Computed values

According to PBEsol, Mn3N2 (space group I4/mmm) has a lattice constant a of 2.796 Å, a lattice constant c of 11.87 Å, a density of 6.903 g/cm³ and a mean distance to the nearest neighbour of 1.897 Å. Measurements on it find a = 2.974, c = 12.126 Å (tetragonal). According to r2SCAN, CdSiAs2 (space group Amm2) has a lattice constant a of 8.252 Å, a lattice constant b of 8.176 Å, a lattice constant c of 11.75 Å, a density of 4.865 g/cm³ and a mean distance to the nearest neighbour of 2.425 Å. When CdSiAs2 (chalcopyrite, I-42d) is measured, the density is 5.117 g/cm³ (X-ray). At the HSE06 level, ilmenite-type MgSiO3 shows a lattice constant a of 4.724 Å, a lattice constant c of 13.55 Å, a density of 3.820 g/cm³, a mean distance to the nearest neighbour of 1.808 Å, a shortest distance from Mg to its first shell of neighbours of 1.991 Å and a longest distance from Mg to its first shell of neighbours of 2.171 Å. In the lab, MgSiO3 (R-3) shows a = 4.728, c = 13.558 Å (single crystal, single-crystal X-ray diffraction) and a density of 3.8 g/cm³ (akimotoite). According to PBEsol, AlB2-type CrB2 ((0001) plane strained biaxially by +3%) has a lattice constant a of 3.045 Å, a lattice constant c of 2.812 Å, a density of 5.416 g/cm³, a mean distance to the nearest neighbour of 1.922 Å, a shortest distance from B to its first shell of neighbours of 1.758 Å and a longest distance from B to its first shell of neighbours of 1.758 Å. Experiment gives unstrained CrB2 (P6/mmm) a = 2.973, c = 3.071 Å and a density of 5.22 g/cm³ (pycnometry). At the r2SCAN level, Ga3Al2AsNP3 (space group C2221) (+1% biaxial strain in the (001) plane) shows a lattice constant a of 5.367 Å, a lattice constant b of 26.36 Å, a lattice constant c of 5.262 Å, a density of 3.971 g/cm³, a mean distance to the nearest neighbour of 2.178 Å and a shortest distance from As to its first shell of neighbours of 2.451 Å. At the r2SCAN level, In3B2SbAs4 (space group Imm2) (-2.4% [100] uniaxial strain) shows a lattice constant a of 3.797 Å, a lattice constant b of 4.005 Å, a lattice constant c of 30.05 Å, a density of 5.724 g/cm³, a mean distance to the nearest neighbour of 2.375 Å and a shortest distance from In to its first shell of neighbours of 2.564 Å. At the HSE06+D3 level, LiO2Br (space group P42/ncm) ((001) plane strained biaxially by -2.4%) shows a lattice constant a of 4.722 Å, a lattice constant c of 10.17 Å, a density of 3.481 g/cm³, a mean distance to the nearest neighbour of 1.787 Å, a shortest distance from Li to its first shell of neighbours of 1.959 Å and a longest distance from Li to its first shell of neighbours of 1.959 Å. According to r2SCAN, W6PtRh (space group P4/mmm) (-2% [001] uniaxial strain) has a lattice constant a of 3.997 Å, a lattice constant c of 7.763 Å, a density of 18.75 g/cm³, a mean distance to the nearest neighbour of 2.781 Å, a shortest distance from W to its first shell of neighbours of 2.775 Å and a longest distance from W to its first shell of neighbours of 2.827 Å.